Calculated properties

Pd-Cu compound Pd₇Cu in Fm3̄m, cubic; r²SCAN; atomic volume 14.5 Å³/atom
LiAg₂SO₄F in P4̄2m, tetragonal; HSE03+SOC; atomic volume 13.2 Å³/atom
zinc telluride (ZnTe) in Pnma, orthorhombic; r²SCAN (remark: doubtful: it relaxed to a cell whose proportions differ from the given one's by over 8%); atomic volume 29.6 Å³/atom [measured: ZnTe (F-43m): volume = 28.08 Å³/atom (diffraction)]
Mg-Cu-Ga compound Mg₄CuGa in I422, tetragonal, biaxially strained by -3% in the (100) plane; LDA; atomic volume 17.6 Å³/atom
TiWS₂Te₂ in P6̄m2, hexagonal, uniaxial strain ∥ [112̄0]: +1%; optB88-vdW; atomic volume 22.4 Å³/atom
AlB₄N₅ in I4̄m2, tetragonal; SG4; atomic volume 6.6 Å³/atom
Zr-In-Al compound ZrIn₂Al in I4̄m2, tetragonal; GGA-PBEsol; atomic volume 20.3 Å³/atom
L21 Ni₂CuSb; LDA; atomic volume 12.5 Å³/atom
CuAgMnSnSe₄ in I4̄, tetragonal; PET-OMat-S (machine-learned potential); atomic volume 25.8 Å³/atom
Y-Cu-Pb compound YCuPb₅ in P4/mmm, tetragonal; r²SCAN-L; atomic volume 27.8 Å³/atom
barium magnesium platinum oxide (BaMgPtO₃) in C2/m, monoclinic; vdW-DF2; atomic volume 16.2 Å³/atom
Mg3NBi in Pm-3m; r²SCAN; atomic volume 17.0 Å³/atom
Co4Ni4AsP3 in I4mm; HSE06; atomic volume 11.1 Å³/atom
indium gallium telluride (InGaTe₃) in Cmc2₁, orthorhombic; r²SCAN+D3(BJ); atomic volume 32.2 Å³/atom
iridium nickel silicide (IrNiSi₂) in Pmm2, orthorhombic; PET-OMat-S (machine-learned potential); atomic volume 12.8 Å³/atom
Nb₂SnSSe₅ in P3m1, trigonal; r²SCAN+D3(BJ); atomic volume 22.9 Å³/atom